PBEsol+U gives Cd2Ga2O5 (R3m) a volume of 13 Å³ per atom. optB88-vdW gives SrLiBi (P63/mmc) an energy of formation of -1.0 eV per atom. DFT-PBEsol gives hR24-WB3 (R-3m) a volume of 9 Å³ per atom. Experiment gives Ca3SiO (Pnma) a volume of 20.98 Å³/atom (diffraction). DFT-HSE06 gives Ca3SiO (Imma) a volume of 21 Å³ per atom.